Computed values

When alpha-SmB3O6 is calculated with r²SCAN, the volume per atom is 9.9 Å3/atom. Measurements on SmB3O6 (C2/c) find a volume of 10.00 Å³/atom (diffraction).
We ran r²SCAN on Mn6Ru2H [I4/mmm] and found that its net magnetic moment μ is 0.97 μ_B/atom.
We ran r2SCAN+rVV10 on DyPt2Ge2 [I4/mmm] and found that its volume per atom is 18.2 Å3/atom.
We ran phonons at Γ and the response to a field (r2SCAN) on chernovite (YAsO4) and found that its static dielectric constant εs (AMSET input) is 9.4 and its effective polar phonon energy is 62 meV.
When In6WO12 [R-3] (temperature: 300, mass of: W, mass: 127.6) is calculated with Boltzmann equation in r2SCAN, with W's mass set to 127.6, the κl,avg (300 K, BTE, r2SCAN, mass of one element modified) is 3.41 W/(m·K), the r2SCAN Boltzmann-transport lattice thermal conductivity κl along the best-conducting direction at 300 K after mass substitution on one element is 4.06 W/(m·K), the lowest directional κL at 300 K (r2SCAN, phonon BTE, mass of one element altered) is 3.08 W/(m·K), the lattice thermal conductivity anisotropy κ_max/κ_min at 300 K with one element's mass changed (BTE, r2SCAN) is 1.32, the orientationally averaged lattice thermal conductivity κl at 300 K with monoisotopic elements and mass substitution on one species (Peierls–Boltzmann equation, r2SCAN) is 3.41 W/(m·K) and the average frequency-normalised phonon broadening at 300 K from Boltzmann transport in r2SCAN with a modified mass for one element is 4.00 %.
When AlVTe2O8 [P2_1/c] is calculated with r2SCAN+U+rVV10, the formation energy per atom is -1.97 eV atom⁻¹.
We ran r²SCAN on cubic SrGeO3 and found that its formation energy per atom is -2.44 eV atom⁻¹.
We ran r²SCAN on Hf2ZnN [Cmcm] and found that its ratio of the two largest principal plasma energies (smaller/larger) is 0.60, its solar-weighted absorptance of a planar surface is 45 %, its light transmittance τv of a layer of thickness 10 nm under daylight illumination is 22 %, its negative of the ratio of the real to the imaginary part of the permittivity at 633 nm is 0.00, its spectral reflectance at 633 nm is 53 % and its 633 nm reflectivity contrast between light polarizations is 3 points.
We ran r²SCAN on ZnSc2Se4 [Fd-3m] and found that its crystallographic density Dx is 4.70 g/cc, its energy relative to the most stable decomposition products is 14 meV per atom and its energy of cohesion is 4.44 eV atom⁻¹.
We ran a fit to the RPA's screening (on r2SCAN's bands) on TiSn2O6 [P4_2/mnm] and found that its inverse screening length is 1.42 Å⁻¹.
When Cu2ZnSiSe2S2 [Pc] is calculated with r²SCAN, the crystallographic density Dx is 4.71 g/cc, the energy relative to the most stable decomposition products is -1 meV per atom and the energy of cohesion is 3.70 eV atom⁻¹.
When LiNbO3-type ZnSnO3 [R3c] is calculated with r²SCAN, the lattice thermal conductivity along the most conductive direction at 300 K (BTE, r2SCAN) is 8.65 W/(m·K).
When baddeleyite-type HfO2 is calculated with GLLB-SC, the calculated minimum direct gap minus fundamental gap from GLLB-SC is 0.06 eV.
We ran r²SCAN on LaRh6Ge4 [P-6m2] and found that its 300 K resistivity of 8-nm-wide square nanowires from r2SCAN, corrected for spin-orbit interaction where applicable is 44.3 μΩ-cm, its Drude momentum relaxation time of electrons at 300 K in r2SCAN, with any spin-orbit coupling correction included is 17.9 fs, its phonon-limited resistivity at 77 K from the Ziman formula (r2SCAN, including any spin-orbit correction) is 4.22 μΩ-cm, its plasma frequency (r2SCAN, with any SOC correction) is 3.14 eV, its phonon-limited TCR at 300 K (r2SCAN, including any SOC correction) is 0.363 % per K and its r2SCAN electrical resistivity anisotropy ratio (max/min, including any SOC correction) is 1.35.
When Ba2HgS3 [Pnma] is calculated with r2SCAN+rVV10, the bulk modulus B0 is 47 GPa.
When CdBeSe2 [Pna2_1] is calculated with strained cells' stresses (r2SCAN+rVV10), the AMSET input longitudinal modulus is 104 GPa.
We ran an independent-particle absorption spectrum (r2SCAN, shifted to HSE06's gap) on GdAgTe2 [P-421m] (gap: HSE06, wavelength: 589, thickness: 500) and found that its calculated blueshift of the optical absorption onset from the electronic band gap is 0.34 eV, its refractive index n (λ = 589 nm) is 3.83 and its birefringence Δn at 589 nm is 0.117.
We ran HSE06 on Bi(N3)3 [P-1] and found that its calculated direct band gap is 3.14 eV.
When PrZrIr [P4/nmm] is calculated with r²SCAN, the modulus of rigidity (G) is 25 GPa and the Young's modulus (Y) is 69 GPa.
When Sr3AlN3 [P63/m] is calculated with HSE06, the highest principal lattice thermal conductivity at 300 K from the Peierls–Boltzmann equation with the HSE06 hybrid functional is 6.58 W/(m·K) and the increase in lattice thermal conductivity on isotopic purification at 300 K (HSE06) is 0.3 %.
We ran a photodiode's simulation (drift-diffusion, with HSE06's gap and AMSET on r2SCAN's bands) on Bi4MgO9 [P2/c] and found that its photodiode f_3dB is 1.17 GHz, its efficiency-bandwidth product is 1.17 GHz, its saturation current density J_sat is 157.1 A/cm² and its QE at 355 nm is 100 %.
When a (100)-oriented surface of Li2SrBr4 [Pnma] is calculated with r2SCAN+rVV10, the E_surf is 0.31 J m⁻².
We ran HSE06 on K2CO3 [P63/mmc] and found that its calculated direct band gap is 5.30 eV.
When a (113)-oriented surface of SrAu3Ga4 [P4/mmm] is calculated with r²SCAN, the work function φ is 3.73 eV.
When GdTaO4 [P2/c] is calculated with HSE06, the calculated energy gap is 5.66 eV.
We ran r2SCAN+rVV10 on a (11-1)-oriented surface of TlSb3S5 [P2_1/c] and found that its E_surf is 0.26 J m⁻².
We ran HSE06 on scheelite-type KIO4 and found that its formation energy per atom is -0.62 eV atom⁻¹. As measured, KIO4 (I41/a) has a formation enthalpy of -112.8 kcal/mol (298 K).
When Mg2Sn3O8 [P6_3mc] is calculated with Boltzmann equation in the hybrid HSE06, the proportion of lattice thermal conductivity due to interband phonon tunnelling at 300 K (Boltzmann transport, HSE06) is 3.46 %, the ratio of the largest to the smallest principal lattice thermal conductivity at 300 K calculated with the HSE06 hybrid functional is 2.07, the κL along the lowest-κL direction (HSE06, 300 K) is 6.70 W/(m·K), the average frequency-normalised phonon broadening at 300 K at the HSE06 level is 1.3 % and the HSE06-BTE ⟨κl⟩ at 300 K is 11.50 W/(m·K).
We ran HSE06, of the electrons alone, at long wavelengths on corundum-type Mg4Ta2O9 [P-3c1] and found that its optical anisotropy Δn is 0.020 and its index of refraction is 1.862.
When Rb2SiS3 [C2/m] is calculated with r2SCAN+rVV10, the modulus of rigidity (G) is 9 GPa and the Young's modulus (Y) is 24 GPa.
When chalcopyrite MgSnP2 (temperature: 300, bands: hse06, doping: 18) is calculated with r2SCAN's bands fitted to HSE06's (with spin-orbit coupling), the band gap Eg used in the calculation (HSE06 including spin–orbit interaction, overlap counted as negative) is 2.14 eV.
When Ga4GeSb2Se [I-42m] is calculated with AMSET without the carriers' screening of phonons (r2SCAN's bands fitted to HSE06's, with spin-orbit coupling), the Seebeck coefficient calculated with AMSET at 600 K and an electron concentration of 10¹⁹ cm⁻³ is -201 uV/K, the 1/τ_POP (electrons, pure crystal, 600 K) is 15.4 per ps and the relative contribution of polar optical phonons to electron scattering in the pure crystal at 600 K is 87 %.